Calculated properties

- monoclinic H2CdO2, +1% biaxial strain in the (001) plane: SevenNet-l3i5 (machine-learned potential) cell volume per atom 10.5 Å^3/atom [experiment: unstrained H2CdO2 (Cm): volume 9.85 Å³/atom (diffraction)]
- TiAgCu4 (F-43m): r²SCAN-L cell volume per atom 13.4 Å^3/atom
- NaRb2TlF6 (R-3), -2.25% biaxial strain in the (0001) plane, other dimensions held: PBEsol (remark: without LO-TO splitting) highest-frequency Γ mode without LO–TO splitting 488 cm-1
- Ta2TiCo9 (P-3m1): MACE-MPA-0 (machine-learned potential) aggregate shear-wave velocity VS 3.096 km s⁻¹, θD from elastic constants 449.1 K